Calculated properties

In experiments on BaNb2O6 (C2221), the band gap is 3.84 eV (powder, diffuse reflectance).
Q: What does HSE06 give for barium metaniobate (BaNb2O6) in C2/m, #12?
A: The calculated band gap is 5.08 eV.

Q: What does r2SCAN+SOC give for LaAgAl6 in P4/mmm, #123?
A: The calculated band gap is 0.00 eV.

Experimentally, As2Se1.5Te1.5 (alloy, amorphous) has an optical gap of 0.94 eV (optical absorption edge).
Task: estimate the M06-HF result for As4Se3Te3 in Cm.
Answer: calculated band gap 4.23 eV

Task: estimate the HISS result for Mo2Ru3Ni in P-6m2, #187 (shear strain of +6.75% between the [11-20] and [1-100] directions).
Answer: calculated band gap 0.00 eV

Task: estimate the TPSS result for NbAsP in C2/m, #12 (shear strain of +2.4% between the [001] and [010] directions).
Answer: calculated band gap 0.00 eV

Task: estimate the GW (G0W0@HSE06) result for InAlSe2 in Cc, #9.
Answer: calculated band gap 2.17 eV

Task: estimate the HSE06 result for Al6PAs4Sb in P3m1, #156 (lattice fixed to that of Ga6PAs4Sb).
Answer: calculated band gap 1.20 eV

Q: What does HSE06 give for K3F2Br in Immm?
A: The calculated band gap is 5.96 eV.

Task: estimate the HISS result for MoSi5C6 in P3m1.
Answer: calculated band gap 0.00 eV

Task: estimate the PBE0 result for Zr2SnSe6 in P-3m1, #164.
Answer: calculated band gap 1.61 eV

Q: What does LAK give for Sn3Pb in Pm-3m, #221?
A: The calculated band gap is 0.00 eV.

Q: What does GGA-PBEsol give for La3YS8 in P1, #1?
A: The calculated band gap is 1.61 eV.

Q: What does HSE06 give for Pb2Zn2S3Se in R-3m?
A: The calculated band gap is 0.30 eV.

Q: What does B3LYP give for MgY2F8 in C2/m, #12?
A: The calculated band gap is 9.70 eV.

Q: What does HSE12s give for YNb2Ge2 in I4/mmm, #139?
A: The calculated band gap is 0.00 eV.

Task: estimate the HSE06 result for bismuth oxyselenide (Bi2O2Se) in I4/mmm, #139.
Answer: calculated band gap 1.17 eV

Task: estimate the SCAN result for Pd2Ni3In3 in P-62m, #189.
Answer: calculated band gap 0.00 eV

Task: estimate the HSEsol+SOC result for Cs2GeP2 in Ibam, #72 ((100) in-plane biaxial strain of -3.6%, no out-of-plane cell relaxation).
Answer: calculated band gap 1.82 eV

Q: What does HSE06 give for Co3Ni in Pm-3m, #221 (pressure: 6 GPa)?
A: The calculated band gap is 0.00 eV.

Q: What does PBEsol+D3+SOC give for selenium monosulfide (SeS) in P1, #1 ((010) in-plane biaxial strain of +3%, no out-of-plane cell relaxation)?
A: The calculated band gap is 1.44 eV.

Task: estimate the AM05 result for CsRbLiRhBr6 in P3m1, #156 (+1.5% biaxial strain parallel to (11-20)).
Answer: calculated band gap 1.43 eV

Task: estimate the HSE06 result for GeSi3 in Cmcm, #63 (-1.5% biaxial strain parallel to (001)).
Answer: calculated band gap 0.92 eV

Task: estimate the SCAN result for BaPbSe2 in P6_3/mmc, #194 (lattice fixed to that of BaCaSe2).
Answer: calculated band gap 1.60 eV

Q: What does HSE06 give for In4BSb5 in R3m, #160?
A: The calculated band gap is 0.00 eV.

Experiment gives unstrained NbN (δ, cubic, Fm-3m) a band gap of 0 eV (a metal, no gap).
Q: What does HSE06 give for delta′-NbN in P63/mmc (+1.6% uniaxial strain along [0001])?
A: The calculated band gap is 0.00 eV.

Task: estimate the HISS+SOC result for Pb2Ge3 in Imma, #74 (lattice fixed to that of Sn2Ge3).
Answer: calculated band gap 0.00 eV

Q: What does HSE06 give for Ti5NbC3N3 in P3m1, #156?
A: The calculated band gap is 0.00 eV.

Task: estimate the r2SCAN+rVV10 result for Sn2SiGe2 in Imm2, #44.
Answer: calculated band gap 0.00 eV

Q: What does RS-DDH give for NaMgIrH6 in F-43m, #216?
A: The calculated band gap is 5.43 eV.

Task: estimate the r2SCAN+SOC result for CaZrBi2 in R-3m (+1.2% uniaxial strain along [1-100]).
Answer: calculated band gap 0.00 eV

Task: estimate the HSE06 result for Fe3Ti2Si in P-3m1.
Answer: calculated band gap 1.56 eV

Task: estimate the HSE06 result for CoAgSn2 in P-3m1, #164.
Answer: calculated band gap 0.00 eV